Computed values

InAlSb2 (R3m), under -1% of biaxial strain in the (0001) plane ({111} on the underlying cubic axes) by DFT-PBEsol => unit-cell edge length a 4.440 Å, unit-cell edge length c 22.09 Å
HfCo3Al2 (P-3m1, No. 164) by DFT (r2SCAN) => unit-cell edge length a 4.166 Å, unit-cell edge length c 10.25 Å
Mg5YPt (Cmcm, No. 63) by DFT (r2SCAN) => unit-cell edge length a 4.283 Å, lattice constant b 10.10 Å, unit-cell edge length c 14.25 Å
Zr3Ti3NbN7 (R3m, No. 160) by DFT (r2SCAN) => unit-cell edge length a 3.120 Å, unit-cell edge length c 53.63 Å
Cd7STe6 (R3m, No. 160), point defect Al_Cd (site 5 of 7), sublattice concentration 1/21 by DFT (r2SCAN) => unit-cell edge length a 4.583 Å, unit-cell edge length c 77.99 Å, mean distance between the dopant and its 4 nearest neighbours 2.569 Å, lattice volume change on a per-atom basis 0.106 %
Cs5CuSb2 (R-3m, No. 166) by hybrid DFT (HSE06) => unit-cell edge length a 6.500 Å, unit-cell edge length c 29.82 Å, mass per unit volume 4.435 g/cc, mean distance to the closest neighbouring atom 3.378 Å, separation of the closest pair of atoms 2.519 Å
Ag2BiSbSe4 (Imma, No. 74), point defect As_Se (next to 3 Ag, 1 Bi and 2 Sb), sublattice concentration 1/16 by DFT (r2SCAN) => unit-cell edge length a 8.178 Å, lattice constant b 8.240 Å, unit-cell edge length c 11.51 Å, mean distance between the dopant and its 6 nearest neighbours 2.844 Å, lattice volume change on a per-atom basis -0.706 %
pyrite-type SiN2, point defect Sb_Si, sublattice concentration 1/8 by DFT (r2SCAN) => unit-cell edge length a 4.551 Å, mean distance between the dopant and its 6 nearest neighbours 2.145 Å, lattice volume change on a per-atom basis 7.600 %
TiMo2RuN4 (P-3m1, No. 164) by DFT (r2SCAN) => unit-cell edge length a 2.864 Å, unit-cell edge length c 11.11 Å
W2Mo2STe7 (P1, No. 1), point defect Bi_Te (site 6 of 7), sublattice concentration 1/14 by r2SCAN+rVV10 => unit-cell edge length a 3.494 Å, lattice constant b 6.066 Å, unit-cell edge length c 14.47 Å, mean distance between the dopant and its 3 nearest neighbours 2.863 Å, lattice volume change on a per-atom basis 0.087 %
YScCSe (P63mc) by DFT (r2SCAN) => unit-cell edge length a 3.642 Å, unit-cell edge length c 12.77 Å
Co5Ga4Al (P4/mmm, No. 123) by DFT-PBEsol => unit-cell edge length a 2.839 Å, unit-cell edge length c 14.16 Å, mass per unit volume 8.741 g/cc, mean distance to the closest neighbouring atom 2.454 Å, separation of the closest pair of atoms 2.448 Å
wolframite-type zinc molybdate, point defect P_Zn, sublattice concentration 1/4 by hybrid DFT (HSE06) => unit-cell edge length a 4.699 Å, lattice constant b 6.478 Å, unit-cell edge length c 4.825 Å, mean distance between the dopant and its 6 nearest neighbours 1.999 Å, lattice volume change on a per-atom basis 10.96 %
Rb2AgBiCl6 (I4/m) by hybrid DFT (HSE06) => unit-cell edge length a 7.468 Å, unit-cell edge length c 11.08 Å, mass per unit volume 3.764 g/cc, mean distance to the closest neighbouring atom 2.852 Å, separation of the closest pair of atoms 2.710 Å
Sr5Cu3 (Fmmm, No. 69) by DFT (r2SCAN) => unit-cell edge length a 11.52 Å, lattice constant b 11.52 Å, unit-cell edge length c 15.93 Å
CsPrZnTe3 (Cmcm, No. 63) by DFT-PBEsol => unit-cell edge length a 4.436 Å, lattice constant b 16.75 Å, unit-cell edge length c 11.79 Å [measured: a = 4.49, b = 16.647, c = 11.929 Å (153 K, X-ray diffraction, on the paper's own axes)]